Computed values

Calculations on Al substituting for Zn (site 1 of 3) in Mg3La2Zn3 (space group R3m) (1 in 12) with HSE06 yield a density of states within about 0.4 eV of the Fermi energy of 0.358 states/eV per atom.

With PBEsol, we obtain for V_Zr[0] in Hf3ZrN4 (space group R3m) (32-atom supercell) a density of states within about 0.4 eV of the Fermi energy of 0.328 states/eV per atom.

With PBEsol, we obtain for Ti2CuH2 (space group I4/mmm) a density of states within about 0.4 eV of the Fermi energy of 0.708 states/eV per atom.

With optB88-vdW, we obtain for Mg_Rh in Rh (1 out of 27) a density of states within about 0.4 eV of the Fermi energy of 1.418 states/eV per atom.

Calculations on a neutral Ag-on-Ti antisite (next to 8 Al, 2 Ni and 2 Ti) in Ti4NiAgAl6 (space group Imm2) (24-atom cell) with r2SCAN+rVV10 yield a density of states within about 0.4 eV of the Fermi energy of 0.653 states/eV per atom.

With r2SCAN, we obtain for L10 CoPt a density of states within about 0.4 eV of the Fermi energy of 0.832 states/eV per atom, an electron spin polarization in an energy window around EF of -64.21 % and a maximum spin magnetic moment on a single atom of 2.124 Bohr magnetons. In experiments on it, the ordered moment is 1.7 μB (for Co, on a powder).

Calculations on Sr2HgPd4Sb3 (space group P-4m2) with PBEsol yield a density of states within about 0.4 eV of the Fermi energy of 0.456 states/eV per atom.

Calculations on Fe_Al in RhGa4Al (space group I4/mcm) (doped with 12.5% iron) with r2SCAN yield a density of states within about 0.4 eV of the Fermi energy of 0.342 states/eV per atom, an electron spin polarization in an energy window around EF of 1.77 %, a net magnetic moment of the simulation cell (spin only) of 2.633 Bohr magnetons and a maximum spin magnetic moment on a single atom of 3.049 Bohr magnetons.

Calculations on Mo_i[0] in TaMoS2Se2 (space group P3m1) (36-atom supercell) with optB88-vdW (remark: doubtful: the cells may differ in a second way, such as a distortion that only some of them made, so their differences needn't come from the stated change) yield a density of states within about 0.4 eV of the Fermi energy of 0.430 states/eV per atom.

With SCAN+rVV10, we obtain for Pt2Al3 (space group P-3m1) a density of states within about 0.4 eV of the Fermi energy of 0.178 states/eV per atom.

Calculations on Si_Sn in IrSn (space group P-3m1) (1 out of 18) with HSE06 yield a density of states within about 0.4 eV of the Fermi energy of 0.294 states/eV per atom.

Calculations on Fe4Co2SnSi (space group P-4m2) with PBEsol yield a density of states within about 0.4 eV of the Fermi energy of 0.738 states/eV per atom, an electron spin polarization in an energy window around EF of -15.21 % and a maximum spin magnetic moment on a single atom of 2.761 Bohr magnetons.